DFT results

- ordered Mg₀.₅Zn₀.₅O (R-3m): WC computed min. direct gap 2.924 eV [expt.: Mg0.5Zn0.5O (alloy, P63mc): band gap = 4.5 eV (film)]
- WNbTe₄ (P-6m2), I(Te) (next to 3 W), dopant: I, 25%: rev-vdW-DF2 density of states within about 0.4 eV of the Fermi energy 0.857 states/eV per atom
- delta-GaSe (P63mc), sheet, 3 layers: GLLB-SC harmonic mean of the directional hole effective masses 3.693 mₑ
- ReMoS₄ (Cm), sheet, 1 monolayer: PBE+D3(BJ) energy of cleavage 0.58 J m⁻²
- loellingite iron diarsenide: PBE volume 15.4 Å³ per atom [expt.: volume = 15.24 Å³/atom (diffraction)]
- GaAlN2 (P3m1), (11-20) surface, 6.3 Å film: PBE E_vac − E_CBM 3.53 eV
- ordered In₀.₅Al₀.₅P₀.₇₅Sb₀.₂₅ (Pm), As(P) (site 2 of 3), 1 out of 12: PET-OMat-S (machine-learned potential) substitution energy E_sub 0.10 eV
- NaLiC2 (Imm2): PBE volume 15.5 Å³ per atom
- Cr₂WNbN₂ (P4mm), (110)-oriented surface, 8.5 Å thick: PBE (remark: doubtful) computed band gap 0.00 eV
- Al₂Ni₄CoSi₃ (Amm2): BLYP (remark: doubtful: it includes the strain energy of another functional's geometry) formation energy -0.26 eV per atom
- HfAl₂O₅ (Cmcm): HSE06@PBE computed band gap 6.87 eV
- AgBaO₂, (001) film, roughly 9 angstroms thick, using the ordered phase's crystallographic axes: PBE computed min. direct gap 0.889 eV
- TaSiC₂ (P3m1), In(Ta) (site 1 of 2), 1 in every 8, with +1.5% equibiaxial strain parallel to (0001) in the ordered crystal's frame: PET-OMat-S (machine-learned potential) substitution energy E_sub 1.89 eV
- tetragonal yttrium oxyfluoride, (100)-oriented surface, 5.7 Å thick: HSE06@PBE computed band gap 4.79 eV [expt.: bulk YOF (R-3m): band gap = 7.2 eV (powder)]
- CuAl2-type CrSb2 (I4/mcm), (101) surface, 6.5 Å film: r2SCAN work function 4.61 eV
- RuSbAs (Pmn21), Mn substituting for Ru, under -1% of biaxial strain in the (010) plane (on the ordered crystal's own axes), 25% Mn: PBE (remark: doubtful: the moment doesn't fit the electron count, so bands are partly filled on this k-mesh) cell spin magnetic moment 1.603 μ_B, largest local spin magnetic moment μ_spin 1.942 μ_B
- MgS2 (R-3m), (11-20) surface, 5.9 Å film: rVV10 E_vac − E_VBM 4.94 eV
- AlSc₂YN₄ (Cm), (010)-oriented surface, 4.7 Å thick: HSE06 (remark: doubtful: the step to a band edge, which was taken from another method's bands, may not hold here) E_vac − E_CBM 3.40 eV
- TaVC₂ (P4/mmm): PBE formation energy -0.53 eV per atom
- ordered Sc₀.₅In₀.₅N, (100) film, roughly 10 Å in thickness, a {110} face of the cubic parent, outermost scandium substituted with aluminum: PBE density of states within about 0.2 eV of the Fermi energy 0.209 states/eV per atom
- indium bismuthide (InBi) (P4/nmm), (001)-oriented surface, 20.1 Å thick: PBE computed band gap 0.00 eV
- InAu3O2 (R-3m), (0001) surface, 6.8 Å film: PBEsol average nearest-neighbor distance 2.070 Å, film thickness t from the outermost nuclear positions 4.653 Å, separation of the closest pair of atoms 2.014 Å
- FeB-type titanium monosilicide, (100)-oriented surface, 9.7 Å thick: PBEsol work function 3.02 eV
- Pt₂Si₃C₃Sn₂ (P3m1), V(C)⁰ (next to 1 Si), supercell of 40 atoms: r2SCAN+SOC density of states within about 0.4 eV of the Fermi energy 0.196 states/eV per atom
- alpha-PbO2-type tin dioxide, Snᵢ⁰, supercell of 48 atoms: r2SCAN computed widest gap in the density of states around EF 1.442 eV, computed HOMO-LUMO energy gap ΔEHL 0.000 eV [expt.: SnO2 (Pbcn): band gap = 3.74 eV (film, optical transmission)]
- VGeO₄ (Cmmm): PBEsol total magnetic moment per atom 0.16 Bohr magnetons per atom
- layered LiCoO2 (R-3m): PBEsol lattice parameter a 2.815 Å, lattice parameter c 13.80 Å [expt.: a = 2.818, c = 14.066 Å (diffraction)]
- CuCr2Se4 (I41/amd), Ag substituting for Cu, 1 in 4: PBEsol density of states within about 0.4 eV of the Fermi energy 0.353 states/eV per atom, spin polarisation near the Fermi level 66.43 %, cell spin magnetic moment 20.54 μ_B, largest local spin magnetic moment μ_spin 2.614 μ_B
- SnSi₂ (I4/mmm), (110)-oriented surface, 4.7 Å thick: PBEsol average nearest-neighbor distance 2.608 Å, film thickness t from the outermost nuclear positions 2.359 Å, separation of the closest pair of atoms 2.414 Å
- β-magnesium chloride: vdW-DF-cx computed widest gap in the density of states around EF 5.755 eV, computed HOMO-LUMO energy gap ΔEHL 5.755 eV [expt.: MgCl2 (R-3m): band gap = 9.2 eV]
- titanium tetrafluoride (TiF₄) (I4/mmm): PBE+D3(BJ) average electronic part of the relative permittivity 2.920, orientationally averaged refractive index in the long-wavelength limit 1.709, extraordinary minus ordinary refractive index 0.026
- AlPO4 (P21), (001) surface, 4.5 Å film: HSE06 computed band gap 7.40 eV [expt.: bulk AlPO4 (phase not stated): optical gap = 8.1 eV]